* orthorhombic MgMn2Ni6 (space group Fmmm): r²SCAN+rVV10 site magnetic moment (max.) 3.61 Bohr magnetons, magnetic polarization J 1.20 T, magnitude of the spin polarisation P at the Fermi energy 51 %, lowest energy among non-FM spin configurations, referenced to FM 6 meV per magnetic atom
* KPdF3 (space group I4/mcm): DFT (r2SCAN) mean atomic volume 15.2 Å³ per atom
* alpha-MoCl3 (space group C2/m): r²SCAN+rVV10 site magnetic moment (max.) 1.63 Bohr magnetons, magnetic polarization J 0.00 T, lowest energy among non-FM spin configurations, referenced to FM -209 meV per magnetic atom
* monoclinic BaMnO2 (space group P21/c), transition: Néel: r²SCAN+U fit to orders, Monte Carlo T_N (fit to magnetic configurations) 243 K
* orthorhombic ZrCl2 (space group Pnma): r²SCAN+D3 mean atomic volume 22.4 Å³ per atom; vs experiment: ZrCl2 (R3m): volume = 21.33 Å³/atom (diffraction)
* Rh2B (space group Pnnm): DFT (r2SCAN) mean atomic volume 11.9 Å³ per atom
* LiPO3 (space group Ibam): hybrid DFT (HSE06) theoretical smallest valence-to-conduction band separation at the same k-point 7.75 eV, volumetric mass density 2.36 g/cm^3; vs experiment: LiPO3 (monoclinic, P2/c): density = 2.461 g/cm³
* orthorhombic La12Mn2Ag3Zn2 (space group Immm): DFT (r2SCAN) volumetric mass density 6.46 g/cm^3, cohesive energy 3.51 eV per atom, D(EF) 1.016 per eV per atom
* hexagonal Mn3RhH (space group P63/mmc): DFT (r2SCAN) site magnetic moment (max.) 3.32 Bohr magnetons, magnetic polarization J 0.00 T, magnitude of the spin polarisation P at the Fermi energy 0.0 %, lowest energy among non-FM spin configurations, referenced to FM -264.7 meV per magnetic atom
* monoclinic Cs2SnTeS2 (space group C2/m): hybrid DFT (HSE06) theoretical band gap Eg 2.84 eV
* hexagonal CsLaI3 (space group P63/mmc): hybrid DFT (HSE06) theoretical band gap Eg 0.00 eV
* monoclinic AgZnF4 (space group P21/c): a test of r²SCAN+rVV10's magnetic order (no splitting calculated) average altermagnetic spin splitting (HSE06) 0.000 eV
* tetragonal CsAgCl3 (space group I4/mcm): DFT (r2SCAN) bulk elastic modulus 24 GPa
* tetragonal RbV2OTe2 (space group P4/mmm): r²SCAN+rVV10 mean atomic volume 23.2 Å³ per atom
* BaNiSiP2 (space group I-4m2): HSE06 with spin-orbit coupling theoretical band gap Eg 0.00 eV
* rhombohedral La2C6Sb (space group R-3m): r²SCAN+rVV10 mean atomic volume 15.9 Å³ per atom
* hexagonal SrGaSn (space group P-6m2): DFT (r2SCAN) volumetric mass density 5.32 g/cm^3, E_hull (compound itself excluded from the hull) 17 meV/atom, cohesive energy 3.25 eV per atom, D(EF) 0.27 per eV per atom
* orthorhombic ZrVP (space group Pnma): DFT (r2SCAN) modulus of rigidity (G) 115 GPa, Young's modulus (Y) 286 GPa
* tetragonal ThMnNiGe2 (space group I-4m2): DFT (r2SCAN) volumetric mass density 9.17 g/cm^3, E_hull (compound itself excluded from the hull) 40 meV/atom, D(EF) 0.44 per eV per atom
* tetragonal EuNi2B2C (space group I4/mmm): DFT (PBE) site magnetic moment (max.) 6.39 Bohr magnetons, magnetic polarization J 0.00 T, magnitude of the spin polarisation P at the Fermi energy 0.0 %, lowest energy among non-FM spin configurations, referenced to FM -1 meV per magnetic atom
* triclinic LiBeSbO3 (space group P-1): DFT (r2SCAN) volumetric mass density 3.84 g/cm^3, E_hull (compound itself excluded from the hull) 16 meV/atom, cohesive energy 4.88 eV per atom
* orthorhombic Rb2CuTaS4 (space group Fddd): DFT (r2SCAN) ε_elec from r2SCAN 4.02
* BaSrPI (space group R-3m), gap: G0W0, wavelength: 450, thickness: 500: G₀W₀@r²SCAN theoretical G₀W₀ quasiparticle gap to which the spectrum is aligned 2.49 eV
* hexagonal HoO(OH) (space group P63mc): r²SCAN+rVV10 mean atomic volume 10.4 Å³ per atom
* triclinic Na2AsF5 (space group P-1): DFT (r2SCAN) volumetric mass density 3.03 g/cm^3, cohesive energy 3.76 eV per atom
* LaOs2B2 (space group Fddd): DFT (PBE) modulus of rigidity (G) 62 GPa, Young's modulus (Y) 169 GPa
* orthorhombic LiMnN2 (space group Pna21): DFT (r2SCAN) (remark: the magnetic order is undecided) site magnetic moment (max.) 1.55 Bohr magnetons, magnetic polarization J 0.00 T, magnitude of the spin polarisation P at the Fermi energy 0.0 %, lowest energy among non-FM spin configurations, referenced to FM -1 meV per magnetic atom
* GdMoO4Cl (space group C2/m): r²SCAN+rVV10 (remark: the magnetic order is undecided) net magnetic moment μ 0.00 μ_B/atom
* MgCN2 (space group R-3m): r²SCANh formation enthalpy -0.75 eV per atom; vs experiment: formation enthalpy = -60.3 kcal/mol (298 K)
* BeZr2O2N2 (space group P21212): DFT (r2SCAN) volumetric mass density 5.02 g/cm^3, E_hull (compound itself excluded from the hull) 159 meV/atom, cohesive energy 6.76 eV per atom
* monoclinic Rb2HfS3 (space group C2/m): hybrid DFT (HSE06) theoretical smallest valence-to-conduction band separation at the same k-point 3.01 eV
* rhombohedral ZnNiF6 (space group R-3): DFT (r2SCAN) mean atomic volume 11.1 Å³ per atom